Calculated properties

crystal & space group & case & observed & functional & remark & result \\
\hline
IrGaS & #31 & - & - & MACE-MPA-0 (machine-learned potential) & - & VRH shear modulus G 38.56 GPa; VRH-averaged elastic modulus E 101.8 GPa; ν_VRH 0.321; aggregate compressional wave velocity VP 3.888 km/s; vt (polycrystal) 1.999 km/s; θD from elastic constants 259.9 K \\
Mo₂SiGe₃ & #38 & - & - & PBEsol & without LO-TO splitting & maximum zone-center phonon frequency (no LO-TO splitting) 340 cm^-1 \\
IrTeCl & #156 & - & - & rev-vdW-DF2 & - & electron band mass 0.86 m_0 \\
MgZn3O4 & R-3m & at 2 GPa & Mg0.25Zn0.75O (alloy, wurtzite, P63mc): band gap 3.8 eV (film, 300 K, optical absorption) & TASK & - & calculated smallest valence-to-conduction band gap at the same k-point 3.258 eV \\
CoCu₂Al & #47 & - & - & SevenNet-l3i5 (machine-learned potential) & - & volume 11.9 A^3/atom \\
Zn₈S₆TeSe & #6 & - & - & evGW0@r2SCAN & - & calculated smallest valence-to-conduction band gap at the same k-point 3.298 eV \\
Nb2Cu & I4/mcm & - & - & PBEsol & - & volume 15.7 A^3/atom \\
RbC₂N₂Br & #12 & -2.25% biaxial strain parallel to (001) & - & PBEsol & - & calculated band gap Eg 5.30 eV \\